- As1 B4 N2 P1 [P1, #1], -1% uniaxial strain along [001]: DFT (PBEsol) electronic density of states near the Fermi level (within about 0.2 eV) 0.133 states/eV per atom, strain energy E_s 0.611 meV per atom, axial stress under uniaxial loading (tensile positive) -1.979 GPa
- half-Heusler MnNiSb [F-43m, #216]: DFT (PBEsol) electronic density of states near the Fermi level (within about 0.2 eV) 0.255 states/eV per atom, Fermi-surface average of v_F 7.831 10⁵ m/s, spin polarisation in the vicinity of the Fermi level 94.91 %, maximum local spin moment 3.650 Bohr magnetons [measured: ordered moment = 3.79 μB (for Mn, 15 K, polarized neutron scattering)]
- As1 P1 Si1 Zn1 [R3m, #160]: DFT (PBE) electronic density of states near the Fermi level (within about 0.2 eV) 0.262 states/eV per atom, Fermi-surface average of v_F 4.052 10⁵ m/s
- Zn2SSe [R-3m]: DFT (PBE) electronic density of states near the Fermi level (within about 0.2 eV) 0.215 states/eV per atom, Fermi-surface average of v_F 3.855 10⁵ m/s
- ordered PtGe0.25Si0.75 [R3m, #160]: DFT (r2SCAN) electronic density of states near the Fermi level (within about 0.2 eV) 0.190 states/eV per atom
- Mo2 Ta3 W1 [Amm2, #38], -1.5% uniaxial strain along [010]: DFT (r2SCAN) electronic density of states near the Fermi level (within about 0.2 eV) 0.699 states/eV per atom, strain energy E_s 2.904 meV per atom, axial stress under uniaxial loading (tensile positive) -3.228 GPa
- Hf1 Ni1 Si2 [Pmn2_1, #31], +1.5% biaxial strain in the (001) plane: DFT (PBE) electronic density of states near the Fermi level (within about 0.2 eV) 0.294 states/eV per atom
- dicobalt boride (Co2B) [I4/mcm, #140], +1% biaxial strain in the (001) plane: DFT-LDA electronic density of states near the Fermi level (within about 0.2 eV) 1.150 states/eV per atom, spin polarisation in the vicinity of the Fermi level -45.61 %, maximum local spin moment 0.699 Bohr magnetons, strain energy E_s 2.690 meV per atom, average in-plane normal stress (+ tensile, − compressive) 5.203 GPa [measured: unstrained Co2B (tetragonal CuAl2-type, I4/mcm): ordered moment = 0.8 μB (for Co)]
- Au1 Ni1 Sn8 [C222, #21], -1.2% biaxial strain in the (100) plane: DFT (PBE) electronic density of states near the Fermi level (within about 0.2 eV) 0.372 states/eV per atom
- Au1 Co1 Ni2 Si4 [Pm, #6], -1% biaxial strain in the (001) plane: DFT-LDA electronic density of states near the Fermi level (within about 0.2 eV) 0.308 states/eV per atom
- Ge1 Mg1 Mn1 [P4/nmm, #129], -2.25% uniaxial strain along [001]: WC electronic density of states near the Fermi level (within about 0.2 eV) 0.585 states/eV per atom, spin polarisation in the vicinity of the Fermi level -24.80 %, maximum local spin moment 2.064 Bohr magnetons [measured: unstrained Ge1 Mg1 Mn1 (P4/nmm): ordered moment = 2.9 μB (powder, for Mn, 2 K, neutron diffraction)]
- Hf1 Ir1 Si4 Ti2 [Pm, #6]: DFT (PBE) electronic density of states near the Fermi level (within about 0.2 eV) 0.492 states/eV per atom
- As1 Cl1 Hg1 Tl1 [P3m1, #156], at 2 GPa: DFT-LDA (remark: doubtful) electronic density of states near the Fermi level (within about 0.2 eV) 0.168 states/eV per atom, Fermi-surface average of v_F 9.566 10⁵ m/s
- C1 Zn2 [Pnnm, #58], on the lattice of Cu2C: DFT (PBEsol) electronic density of states near the Fermi level (within about 0.2 eV) 0.088 states/eV per atom
- Ru2GeSi [P4/mmm], -2% biaxial strain in the (110) plane: DFT (PBEsol) electronic density of states near the Fermi level (within about 0.2 eV) 0.152 states/eV per atom, strain energy E_s 14.10 meV per atom, average in-plane normal stress (+ tensile, − compressive) -9.051 GPa
- manganese distannide (MnSn2) [I4/mcm, #140]: DFT (PBE) electronic density of states near the Fermi level (within about 0.2 eV) 0.564 states/eV per atom, spin polarisation in the vicinity of the Fermi level -20.38 %, maximum local spin moment 2.480 Bohr magnetons [measured: ordered moment = 2.33 μB (for Mn)]
- Ba1 Nb1 S3 [P6_3/mmc, #194]: DFT (r2SCAN) electronic density of states near the Fermi level (within about 0.2 eV) 0.296 states/eV per atom, Voigt–Reuss–Hill shear modulus 12.33 GPa, E_Hill 34.32 GPa, stiffness matrix element C11 85.71 GPa, stiffness matrix element C12 35.10 GPa, stiffness matrix element C13 22.42 GPa
- Hf1 Si4 V2 Zr1 [Pmm2, #25]: DFT (PBE) electronic density of states near the Fermi level (within about 0.2 eV) 0.494 states/eV per atom
- Fe1 Pt1 Sr1 [Imma, #74], +2.4% uniaxial strain along [100]: DFT (PBEsol) electronic density of states near the Fermi level (within about 0.2 eV) 0.830 states/eV per atom, spin polarisation in the vicinity of the Fermi level -56.23 %, maximum local spin moment 2.651 Bohr magnetons, strain energy E_s 3.354 meV per atom, axial stress under uniaxial loading (tensile positive) 2.199 GPa
- Ca1 In2 Si2 [P4mm, #99]: DFT (PBEsol) (remark: doubtful) electronic density of states near the Fermi level (within about 0.2 eV) 0.148 states/eV per atom
- SnWS2Se2 [Cm]: DFT-LDA electronic density of states near the Fermi level (within about 0.2 eV) 0.257 states/eV per atom
- Ca3 Sn2 Y3 [Pmmm, #47], on the lattice of Ca3La3Sn2: revPBE electronic density of states near the Fermi level (within about 0.2 eV) 1.090 states/eV per atom
- As1 P1 Pd2 Sr1 [I4mm, #107]: DFT (r2SCAN) electronic density of states near the Fermi level (within about 0.2 eV) 0.376 states/eV per atom
- Al1 V1 [P-6m2, #187], +1.5% biaxial strain in the (0001) plane: DFT (r2SCAN) electronic density of states near the Fermi level (within about 0.2 eV) 0.568 states/eV per atom
- Hf1 Nb1 O4 [P-4m2, #115], +2% uniaxial strain along [001]: DFT (PBEsol) electronic density of states near the Fermi level (within about 0.2 eV) 0.653 states/eV per atom, strain energy E_s 3.308 meV per atom, axial stress under uniaxial loading (tensile positive) 5.427 GPa
- Pd3 Pt1 [Pm-3m, #221], on the lattice of Fe3Pt: WC electronic density of states near the Fermi level (within about 0.2 eV) 1.585 states/eV per atom, Fermi-surface average of v_F 3.306 10⁵ m/s
- Ni2 Pr1 Si2 [I4/mmm, #139]: RPBE+U (remark: doubtful: the cell isn't fully relaxed) electronic density of states near the Fermi level (within about 0.2 eV) 1.406 states/eV per atom, spin polarisation in the vicinity of the Fermi level 45.09 %, maximum local spin moment 1.920 Bohr magnetons
- Co1 Pd1 [P-3m1, #164]: vdW-DF2 electronic density of states near the Fermi level (within about 0.2 eV) 0.855 states/eV per atom, Fermi-surface average of v_F 3.688 10⁵ m/s, spin polarisation in the vicinity of the Fermi level -62.70 %, maximum local spin moment 1.812 Bohr magnetons [measured: Co1 Pd1 (alloy, Fm-3m): ordered moment = 2 μB (for Co, neutron diffuse scattering)]
- PtPdNi2Si4 [Pm], +2.4% biaxial strain in the (001) plane: DFT (PBE) electronic density of states near the Fermi level (within about 0.2 eV) 0.256 states/eV per atom, strain energy E_s 11.51 meV per atom, average in-plane normal stress (+ tensile, − compressive) 5.554 GPa
- Co1 Fe1 [Pm-3m, #221], +3% uniaxial strain along [111]: RPBE electronic density of states near the Fermi level (within about 0.2 eV) 0.638 states/eV per atom, spin polarisation in the vicinity of the Fermi level -55.06 %, maximum local spin moment 2.899 Bohr magnetons [measured: unstrained Co1 Fe1 (CuZn type, Pm-3m): ordered moment = 3 μB (for Fe, ordered state)]
- Ba1 O3 Re1 [Pm-3m, #221], +0.5% biaxial strain in the (111) plane: DFT (PBE) electronic density of states near the Fermi level (within about 0.2 eV) 0.613 states/eV per atom, strain energy E_s 0.611 meV per atom, average in-plane normal stress (+ tensile, − compressive) 1.501 GPa
- CeAu4Si2 [Cmmm], -3% biaxial strain in the (100) plane: DFT (PBE) (remark: doubtful) electronic density of states near the Fermi level (within about 0.2 eV) 1.159 states/eV per atom, spin polarisation in the vicinity of the Fermi level 62.84 %, strain energy E_s 21.22 meV per atom